Crystal, Space group, System, experiment, Theory, Remark, Result
ordered In0.125Ga0.875Te0.375Se0.625, P3m1, -, -, PBE0@PBE, -, computed bandgap energy 1.45 eV
InBN2, P3m1, -, -, LDA, -, electron band mass 0.21 m_0
AuZr3, Pm-3n, at the lattice parameters of Ta3Au, -, PBE, without LO-TO splitting, ω_max(Γ) 280 cm^-1
BaSrTi2O6, Imm2, -0.75% biaxial strain in the (001) plane, -, PBEsol, -, lattice constant a 5.538 angstrom; cell length b 7.785 angstrom; unit-cell edge length c 5.621 angstrom; ρ_calc 5.710 g/cm3; average nearest-neighbor distance 2.059 angstrom; minimum first-shell distance around Ba 2.740 angstrom
Ni8PtFe2Mn, Pmmm, -, -, LDA, -, ρ_calc 10.67 g/cm3; average nearest-neighbor distance 2.437 angstrom; lattice constant a 3.508 angstrom; cell length b 3.515 angstrom; unit-cell edge length c 10.49 angstrom; mean distance d_avg of the 12 nearest atoms from the Pt site 2.527 angstrom
VK2PO6, Fm-3m, at a pressure of 9 GPa, -, PBE+D2, -, computed bandgap energy 0.62 eV
magnesium germanium phosphide, I-42d, -, -, PBE+U, -, volume per atom 22.7 A^3/atom
tetragonal PbTiO3, P4mm, "+4.5% uniaxial strain along [110], other dimensions held", -, PBEsol, -, energy relative to the unstrained structure 19.33 meV per atom; uniaxial stress (tension positive) 10.90 GPa
PbZrO3, P4mm, on the lattice of PbTiO3, -, HSE03, -, computed smallest direct gap 3.375 eV
HgCd2S2Se, P3m1, -, -, LDA, -, Hill-averaged shear modulus GH 16.50 GPa; E_VRH 45.42 GPa; elastic constant C11 89.42 GPa; elastic constant C12 50.84 GPa; elastic constant C13 44.09 GPa; elastic constant C33 93.85 GPa
GeS, F-43m, at 2 GPa, GeS (amorphous) at ambient pressure: density = 3.31 g/cm³ (freshly precipitated powder), PBEsol, -, ρ_calc 3.400 g/cm3; average nearest-neighbor distance 2.551 angstrom; minimum distance from Ge to any other atom 2.551 angstrom
ordered HfS0.5Se0.5Te, Cm, "(100)-plane biaxial strain: -3%, cell clamped out of plane", -, PBE+D3(BJ), -, average nearest-neighbor distance 2.649 angstrom; minimum first-shell distance around Hf 2.502 angstrom; distance from hafnium to the furthest atom in its first coordination sphere 2.864 angstrom
AlPt2Fe, P4/mmm, -, -, PBE, -, lattice constant a 3.819 angstrom; unit-cell edge length c 7.907 angstrom
ordered Sn0.5Si0.5O2, Pc, "(001) biaxial strain, ε = +1%", -, PBEsol, -, volume per atom 15.4 A^3/atom
CoPd, Pmm2, spins ferromagnetic, -, SCAN, doubtful: it includes the strain energy of another functional's geometry, formation energy from the elements 0.01 eV per atom
NiCu5, C2/m, +2% biaxial strain in the (001) plane, -, r2SCAN, -, DOS near EF (about ±0.2 eV) 0.400 states/eV per atom; energy relative to the unstrained structure 8.424 meV per atom; average of the two in-plane principal stresses (tension taken as positive) 5.936 GPa
ordered Sn0.5GeSi1.5N4, Pm, -, -, PBE, -, volume per atom 12.2 A^3/atom
tetragonal perovskite SRO, I4/mcm, +2% strain applied along the [001] axis, -, PBE, -, average strain perpendicular to the loading direction -0.580 %
ordered In0.5Ga0.25Al0.25As, Cm, -, -, r2SCAN, -, computed bandgap energy 0.69 eV
Li8Se3O, Pm-3m, -, -, revPBE, doubtful, harmonic mean of the directional hole effective masses 0.902 m_0
Ti2N2O, Cmc21, -, -, PBEsol, -, formation energy from the elements -1.87 eV per atom
hexagonal diamond silicon, -, "(0001) biaxial strain, ε = +1.5%", "unstrained Si (4-layer polytype, P63/mmc): highest zone-centre phonon = 516 cm⁻¹ (powder, Raman at room temperature)", MACE-MPA-0 (machine-learned potential), without LO-TO splitting, ω_max(Γ) 407 cm^-1
ZrO2, P42/nmc, +2% uniaxial strain along [110], "ZrO2 (tetragonal, P42/nmc): smallest direct gap = 5.87 eV (film, nanostructure, 5 nm layers in Al2O3 nanolaminate, Al2O3 absorption subtracted, optical transmission and reflection)", PBE0@PBE, -, computed smallest direct gap 6.731 eV
Sn2CuAu, P-3m1, -3% strain applied along the [0001] axis, -, PBEsol, -, DOS near EF (about ±0.2 eV) 0.315 states/eV per atom; mean Fermi velocity ⟨vF⟩ 11.54 10⁵ m/s; uniaxial stress (tension positive) -5.126 GPa
Al2GaLaSb4, Cm, -, -, PET-MAD-S 1.6 (machine-learned potential), -, volume per atom 30.7 A^3/atom
GeSi2N4, Pm, -, -, PBEsol, -, volume per atom 11.1 A^3/atom
WNbGeSi3, Amm2, -, -, PBEsol, -, ρ_calc 8.404 g/cm3; average nearest-neighbor distance 2.650 angstrom; lattice constant a 4.609 angstrom; cell length b 4.604 angstrom; unit-cell edge length c 8.074 angstrom; mean distance d_avg of the 10 nearest atoms from the Nb site 2.668 angstrom
ordered W0.5Mo0.5O3, Pmma, "(100) biaxial strain, ε = +2%", -, PBE, -, energy relative to the unstrained structure 10.67 meV per atom; average of the two in-plane principal stresses (tension taken as positive) 5.945 GPa
ordered Mg0.25Cd0.25Zn0.5Te, Cm, "(001) biaxial strain, ε = +1.5%", -, PET-OMAD-S (machine-learned potential), -, energy relative to the unstrained structure 2.453 meV per atom; average of the two in-plane principal stresses (tension taken as positive) 0.844 GPa
HgCd3S3Se, P3m1, -, -, PET-OMat-S (machine-learned potential), -, bulk modulus B 50 GPa
Ti3SrBa2O9, Amm2, "(001) biaxial strain, ε = +1.2%", -, MACE-MPA-0+D3(BJ) (machine-learned potential), -, energy relative to the unstrained structure 3.830 meV per atom; average of the two in-plane principal stresses (tension taken as positive) 3.920 GPa
La2ScNbO7, Ama2, on the lattice of La2YNbO7, -, PBE, -, computed smallest direct gap 3.334 eV